First-principles data

| Formula | Space group | System | Functional | Remark | Theoretical band gap [eV] | measured |
|---|---|---|---|---|---|---|
| LiP5 | Pna21 | - | HSE06 | - | 2.04 | - |
| C49 TiSi2 (110) | Cmcm | 10.3 Å film | r2SCAN | - | 0.00 | bulk TiSi2 (C49, Cmcm): band gap = 0 eV (metallic, no gap) |
| Ge2SbGaTeSe4 | P3m1 | - | LDA | doubtful: the gap is so narrow that the bands may be crossed or inverted | 0.13 | - |
| ZnTa2O6 (001) | C2 | 11.7 Å film | HSE06@PBE | - | 5.61 | bulk ZnTa2O6 (Pbcn): band gap = 4.36 eV |
| In6Te2Se3S | Cm | - | PBE+D3(BJ) | - | 0.37 | - |
| hexagonal Li3P | - | - | HSE06 | - | 1.34 | - |
| NaH (110) | Fm-3m | 8.5 Å film | revPBE+D3 | - | 2.52 | - |
| LuOF (0001) | R-3m | 6.2 Å film | PBEsol+D3(BJ) | - | 4.67 | - |
| Zn2CdF2Br4 | I4/mmm | - | PBEsol | - | 1.43 | - |
| zinc-blende BN (110) | - | 7.6 Å film | WC | - | 2.37 | bulk BN (cubic, F-43m): band gap = 6.1 eV |
| Al4AsP2Sb | Cm | - | RPBE+D3(BJ) | - | 1.02 | - |
| BAl3P4 | Cc | - | r2SCAN | - | 1.45 | - |
| L10 IrV | - | - | vdW-DF-cx | - | 0.00 | - |
| LaTiAl4 | P6/mmm | - | r2SCAN | - | 0.00 | - |
| ordered Ge0.25Si0.75 (100) | P2/m | 19.2 Å film, hydrogen-capped | HSE06@PBE | - | 1.32 | - |
| Sc2InAlN4 | R-3m | - | PBEsol | - | 1.32 | - |
| AgP2BiSe6 | R-3 | 2D slab, 3 layers | r2SCAN+D3(BJ) | - | 1.76 | bulk AgP2BiSe6 (R-3): band gap = 1.4 eV (powder, 295 K, diffuse reflectance) |
| Zr4PtZn | - | film with its surfaces parallel to the (100) planes, about 11 Å thick ({001} on the underlying tetragonal axes), with Hf for the outermost Zr | WC | - | 0.00 | - |
| rock-salt PbSe (001) | - | 9.3 Å film | r2SCAN | - | 1.07 | bulk PbSe (Fm-3m): band gap = 0.26 eV (295 K, optical absorption edge) |
| ordered Sn0.25Si0.75 | P3m1 | - | optB88-vdW | - | 0.00 | - |
| Ti2Sn | P63/mmc | - | PBE | - | 0.00 | - |
| InGaAl8P10 | Pm | - | AM05 | - | 1.28 | - |
| MgCdF4 | Cmmm | (100) surface, 13.9 Å film | HSE06@PBE | - | 5.18 | - |
| Ga2AlN3 | P3m1 | - | RPBE | - | 2.18 | Ga2AlN3 (alloy, P63mc): band gap = 4.09 eV (film, photoluminescence peak) |